| crystal | symmetry | system | functional | remark | result | experimental value |
|---|---|---|---|---|---|---|
| SbI3 | - | sheet | DFT (PBE) | - | highest zone-centre vibration of the computed cell 172.2 cm⁻¹ | - |
| Mg4CdO5 | I4/m | B substituting for Cd, 1 in 4 | DFT (PBE) | - | calculated widest gap near the Fermi level 1.833 eV; calculated gap between filled and empty levels 0.000 eV | - |
| GaGeTe | - | two-dimensional structure | hybrid DFT (HSE06) | - | ionization energy 5.34 eV | - |
| FeLaSi(1 0 0) surface | No. 129 | 8.1 Å film | DFT (PBE) | doubtful | density of states within about 0.2 eV of the Fermi level 1.196 states/eV per atom | - |
| NiCo<sub>2</sub>Al<sub>6</sub> | No. 162 | - | PET-OMat-S (machine-learned potential) | - | bulk modulus 115 GPa | - |
| SnGe4STe4 | Cm | (010) surface, 8.4 Å film | DFT (PBE) | - | ionization energy 4.81 eV | - |
| SiC | No. 12 | Ga dopant on a Si site (3-fold site), 1 in 36 | DFT (r2SCAN) | - | lattice constant a 10.15 Å; lattice constant b 3.090 Å; lattice constant c 5.606 Å; mean distance from the doped site to its 3 nearest neighbours 2.042 Å; change in volume per atom 0.245 % | - |
| BiSbSTe2 | R3m | - | PBE+D3(BJ) | - | elastic constant C13 27.35 GPa; elastic constant C33 48.98 GPa; elastic constant C44 34.38 GPa; Poisson's ratio (Hill average) 0.251 | - |
| Sn<sub>2</sub>CuAu(10-10) surface | No. 164 | 14.7 Å film | PET-OMAD-S (machine-learned potential) | - | surface energy 0.75 J/m² | - |
| hexagonal LiO | No. 194 | - | PBE+D3(BJ) | - | volume 8.1 Å³ per atom | volume 8.47 Å³/atom (diffraction) |
| ordered InTe0.25Se0.25S0.5 | - | nanosheet | HSE06@PBE | - | calculated widest gap near the Fermi level 1.997 eV; calculated gap between filled and empty levels 1.997 eV | - |
| AlGa<sub>2</sub>As<sub>2</sub>Sb(1 0 0) surface | No. 31 | 6.2 Å film | DFT (LDA) | doubtful: the gap is so narrow that the bands may be crossed or inverted | calculated smallest direct gap 0.570 eV | - |
| In<sub>2</sub>PAs(11-20) surface | No. 160 | 4.2 Å film | DFT (PBEsol) | - | electron affinity 3.64 eV | - |
| RuCo | No. 123 | - | DFT (PBEsol) | doubtful | largest spin moment on one atom 0.372 μB | - |
| Be<sub>2</sub>Cd<sub>2</sub>S<sub>3</sub>Te(11-20) surface | No. 156 | 9.8 Å film | MACE-MPA-0 (machine-learned potential) | - | surface energy -0.10 J/m² | - |
| LuLaSi<sub>2</sub>O<sub>7</sub> | No. 5 | Al dopant on a Si site, 25% Al | DFT (r2SCAN) | - | net spin moment of the cell 0.992 μB; largest spin moment on one atom 0.188 μB | - |
| Ni | - | slab model of the (110) surface, about 9 Å thick, with Pd for the outermost Ni | DFT (PBEsol) | - | calculated band gap 0.00 eV | - |
| spherocobaltite (CoCO<sub>3</sub>) | - | neutral O monovacancy, 40-atom cell, from the pure elements | DFT (PBE) | - | formation energy 4.39 eV | - |
| Pb2LaPO6 | Fm-3m | - | DFT (PBEsol) | - | mean electronic relative permittivity 6.862; long-wavelength refractive index (mean over directions) 2.620; birefringence (extraordinary less ordinary index) 0.000 | - |
| NiPtGeSi | No. 11 | - | PW91 | doubtful: it includes the strain energy of another functional's geometry | formation energy -0.47 eV per atom | - |
| SnMgN<sub>2</sub> | No. 187 | O dopant on a N site (next to 3 Mg and 2 Sn), 1 in 16 | DFT (PBEsol) | - | lattice constant a 3.700 Å; lattice constant c 4.404 Å; mean distance from the doped site to its 5 nearest neighbours 2.209 Å; change in volume per atom 1.016 % | - |
| Ge<sub>2</sub>SSe | No. 11 | two-dimensional structure, 2 layers | optB86b-vdW | - | calculated smallest direct gap 1.403 eV | bulk Ge2SSe (alloy, Pnma): smallest direct gap 1.38 eV (polarised absorption and photoreflectance) |
| AlLi | No. 141 | neutral Al antisite on the Li site, under -0.75% of biaxial strain in the (001) plane, 32-atom cell | DFT (PBEsol) | - | mean outward shift of the defect site's first shell of neighbours 0.014 Å; largest shift of a host atom 0.029 Å | - |
| 2H-PbI2 | P-3m1 | sheet, 2 layers | PBE+D3(BJ) | - | calculated band gap 2.43 eV | bulk PbI2 (P-3m1): band gap 2.52 eV (bulk crystal) |
| GeIn<sub>2</sub>Te<sub>4</sub> | No. 166 | two-dimensional structure, 1 layer | rev-vdW-DF2 | - | density of states within about 0.2 eV of the Fermi level 0.232 states/eV per atom | - |
| MoTiN | No. 119 | - | DFT (r2SCAN) | - | density of states within about 0.2 eV of the Fermi level 0.508 states/eV per atom | - |
| WRb<sub>2</sub>Cl<sub>6</sub> | No. 225 | - | DFT (PBE) | doubtful | density of states within about 0.4 eV of the Fermi level 0.797 states/eV per atom | - |
| SnSi5 | P3m1 | (11-20) surface, 4.0 Å film, hydrogen-capped | DFT (r2SCAN) | - | calculated band gap 2.31 eV | - |
| GaAlAs<sub>2</sub>(1 0 0) surface | No. 115 | 6.1 Å film | DFT (PBE) | - | surface energy 0.68 J/m² | - |
| Al<sub>5</sub>Sb<sub>2</sub>P<sub>2</sub>As | No. 5 | - | WC | - | calculated band gap 1.22 eV | - |
| Ga2Al2AsSb3 | R3m | - | DFT (PBEsol) | - | lattice constant a 4.255 Å; lattice constant c 41.71 Å | - |
| InAlAsBi | No. 6 | neutral In antisite on the Al site (site 1 of 2), 32-atom cell, from the pure elements | DFT (LDA) | doubtful: it includes the strain energy of another functional's geometry | formation energy 0.11 eV | - |